Mg3SSe2 (space group Cmc21, #36) / MACE-MPA-0 (machine-learned potential) / V/N 26 Å^3/atom
epsilon-tantalum nitride (space group P-62m, #189), (10-10) surface, thickness t = 16.5 Å / DFT-PBE / vacuum work function 4.4 eV; vs experiment: TaN (phase not stated): work function = 4.3 eV (film, approximate, gate metal)
As2In3P (space group P3m1, #156), (11-20) surface, thickness t = 8.5 Å / PBE+D3(BJ) / calculated band gap 1.1 eV; vs experiment: bulk As2In3P (alloy, F-43m): band gap = 0.7 eV (0 K, transmission edge and photoluminescence)
MnFe (space group P4/mmm), (110) surface, 8.6 Å film / DFT-PBEsol (remark: doubtful) / specific surface energy 3.9 J m-2
CoCu3Sn4 (space group P-3m1), (10-10) surface, 3.5 Å film / DFT-PBEsol / calculated band gap 0.0 eV
AgLi2NbS4 (space group P-42m, #111), Br dopant on a S site (Br_S), 6.25% Br-doped / DFT-PBEsol / total spin magnetic moment of the cell 0.998 μB / largest atomic spin magnetic moment 0.422 μB
SnGeSi (space group P3m1), neutral Si vacancy (next to 3 Si and 1 Sn), 24-atom cell, from the pure elements / DFT-r2SCAN / energy of formation 1.8 eV
ordered MoS0.5Se1.5 (space group Pmn21, #31) / PET-MAD-S 1.6+D3(BJ) (machine-learned potential) / enthalpy of formation -0.8 eV per atom
Al6As3P2Sb (space group P31m, #157) / DFT-PBE / polycrystalline longitudinal elastic wave velocity vl 6.016 km/s / vt (polycrystal) 3.447 km/s / elastic-constant Debye temperature TD 397.2 K
palladium sulfide (space group P42/mmc, #131) / MACE-MPA-0 (machine-learned potential) / second-order elastic constant C44 13.79 GPa / Voigt-Reuss-Hill Poisson ratio ν_VRH 0.396 / polycrystalline longitudinal elastic wave velocity vl 4.665 km/s / vt (polycrystal) 1.937 km/s / elastic-constant Debye temperature TD 243.1 K
Be3Cu (space group C2/m, #12) / PET-OMAD-S (machine-learned potential) / G_Hill 77.41 GPa / E_Hill 193.4 GPa / Voigt-Reuss-Hill Poisson ratio ν_VRH 0.249 / polycrystalline longitudinal elastic wave velocity vl 7.298 km/s / vt (polycrystal) 4.218 km/s / elastic-constant Debye temperature TD 679.3 K
CrP2W (space group P3m1, #156) / DFT-PBE / enthalpy of formation -0.4 eV per atom
AlBiLaO6Sc (space group I-4, #82) / PW91 (remark: doubtful: it includes the strain energy of another functional's geometry) / excess enthalpy over a mechanical mixture of I4/m La2ScAlO6 and I4/m Bi2ScAlO6 -1.986 meV atom⁻¹
Pt4S3Se3Te2, nanosheet / PBE+D3(BJ) / calculated band gap 0.1 eV
AuGaMg (space group P-62m, #189), In dopant on an Au site (In_Au) (next to 6 Ga and 3 Mg), 11.1% In-doped / DFT-PBEsol / lattice parameter a 7.442 Å / lattice constant c 3.326 Å / ⟨d⟩ from the doped site to its 9 NNs 2.835 Å / volumetric strain based on volume per atom 1.832 %
wurtzite GaN (space group P63mc), (10-10) surface, 8.3 Å film / DFT-PBE / CBM depth below vacuum 4.0 eV; vs experiment: electron affinity = 4.06 eV ((10-10) face, scanning tunnelling spectroscopy in vacuum)
L12 Pt3Sc, (111) surface, thickness t = 6.9 Å / DFT-r2SCAN (remark: doubtful: it includes the strain energy of another functional's geometry) / specific surface energy 2.0 J m-2
CIY, neutral Y-site vacancy (V_Y) in a sheet, vs. pure elements, 24 atoms/cell / DFT (LDA) / energy of formation 5.1 eV
O8PtRu3 (space group Cmmm, #65), N dopant on an O site (N_O) (site 2 of 3), 6.25% N-doped / DFT-PBEsol / lattice parameter a 6.336 Å / unit cell dimension b 6.362 Å / lattice constant c 6.216 Å / ⟨d⟩ from the doped site to its 3 NNs 1.907 Å / volumetric strain based on volume per atom 0.138 %
Pt2S5Se3Sn2, nanosheet / DFT-PBEsol (remark: doubtful) / valence band maximum below the vacuum level 5.7 eV
hafnium nitride (space group P63/mmc, #194), neutral N self-interstitial (N_i), N-rich limit, 36-atom supercell / SCAN (remark: doubtful: it includes the strain energy of another functional's geometry) / energy of formation 3.1 eV
IrSn2 (space group Fm-3m, #225) / revPBE / D(E) averaged from about 0.4 eV below to about 0.4 eV above EF 0.445 states/eV per atom
Cu2GeSe4 (space group I-42m, #121), (101) surface, thickness t = 9.5 Å / DFT (LDA) / calculated band gap 0.0 eV
ordered Si1.5Ge1.5N4 (space group R-3m, #166) / revPBE (remark: doubtful: it includes the strain energy of another functional's geometry) / enthalpy of formation -0.2 eV per atom
AuPd (space group P2/m, #10) / DFT-PBEsol / V/N 16 Å^3/atom
rock-salt cesium chloride (space group Fm-3m, #225), (001) surface, thickness t = 3.4 Å / HSE06@PBE / calculated Eg^dir 5.620 eV; vs experiment: bulk CsCl (CsCl type, Pm-3m): band gap = 8.3 eV (mostly low-temperature values)
Zn3SSeTe (space group P3m1) / Stillinger-Weber (force field) / V/N 24 Å^3/atom
InO3Sc (space group R-3, #148), (0001) surface, thickness t = 9.6 Å / DFT-PBEsol / CBM depth below vacuum 3.5 eV
Cs2NO11Os4 (space group P1, #1), distant pair / DFT-r2SCAN / D(E) averaged from about 0.4 eV below to about 0.4 eV above EF 0.515 states/eV per atom / defect pairing energy (negative when pairing is favourable) 0.156 eV
Na2LiGa3S3Se3 (space group P31m), (10-10) surface, 16.7 Å film / DFT-PBE (remark: doubtful: the cells may differ in a second way, such as a distortion that only some of them made, so their differences needn't come from the stated change) / calculated Eg^dir 1.974 eV
alpha-titanium (space group P63/mmc, #194) / DFT-PBE / lattice parameter a 2.933 Å / lattice constant c 4.643 Å / density 4.596 g/cm³ / average nearest-neighbor distance ⟨dNN⟩ 2.873 Å / closest atom–atom distance 2.873 Å; vs experiment: a = 2.951 Å (alpha, hcp, powder, XRD), density = 4.506 g/cm³ (α, hcp, 293 K)
Suzuki phase Cl8MnNa6 / DFT-PBEsol / G_Hill 13.10 GPa / E_Hill 32.88 GPa / second-order elastic constant C11 45.03 GPa / second-order elastic constant C12 11.05 GPa / second-order elastic constant C44 10.99 GPa / largest atomic spin magnetic moment 4.337 μB